compound, space group, case, experiment, method, remark, result
TiTaAl2, I4/mmm, -, -, PET-OMat-S (machine-learned potential), -, lowest optical phonon at the zone centre (negative if imaginary) 112.5 cm⁻¹
CdSnS2, P4mm, -, -, r2SCAN+rVV10, doubtful, density of states within about 0.2 eV of the Fermi level 0.066 states/eV per atom
In2PAs, "Pmn21, no. 31", -, -, DFT-LDA, -, energy of formation -0.21 eV/atom
V2CN, "P4/mmm, no. 123", -, -, DFT-LDA, -, lowest optical phonon at the zone centre (negative if imaginary) 215.4 cm⁻¹
CuGaW2O8, "P2, no. 3", -, -, PET-OMat-S (machine-learned potential), -, shear modulus (Hill average) 65.53 GPa; Young's modulus (Hill average) 171.6 GPa
alpha-tin, -, -, "Debye temperature = 210 K (gray, calorimetric, low-temperature limit); Sn (I41/amd): Vickers hardness = 7.2 kgf/mm² (polycrystal, 99.8% Sn, cast), longitudinal speed of sound = 3320 m/s (298 K, rolled), transverse speed of sound = 1.67 km/s (polycrystal, 295 K)", MACE-MPA-0 (machine-learned potential), -, Vickers hardness (empirical estimate) 1.617 GPa; longitudinal speed of sound in a polycrystal 3.027 km/s; transverse speed of sound in a polycrystal 1.395 km/s; elastic Debye temperature 141.9 K
BaSrTi2O6 (BST50), "P4/mmm, no. 123", -, -, DFT (PBE), -, volume 12.6 Å³/atom
Sn3SiO8, Pmmm, +1% biaxial strain in the (010) plane, -, AM05, -, theoretical smallest direct gap 0.357 eV
V12AlSn3, "Pmmm, no. 47", 10 GPa, -, DFT (PBE), doubtful, density of states within about 0.4 eV of the Fermi level 1.228 states/eV per atom
HfTi3V2N6, "Pmm2, no. 25", -, -, WC, -, density of states within about 0.4 eV of the Fermi level 0.558 states/eV per atom
Ni4TiSiO8, "F-43m, no. 216", -, -, DFT (r2SCAN), -, largest spin moment on one atom 1.633 μB
Mg3Zn5Te8, "Pmm2, no. 25", Pmm2 atomic arrangement with 58% mixed pairs, -, DFT (PBEsol), -, energy of formation -0.54 eV/atom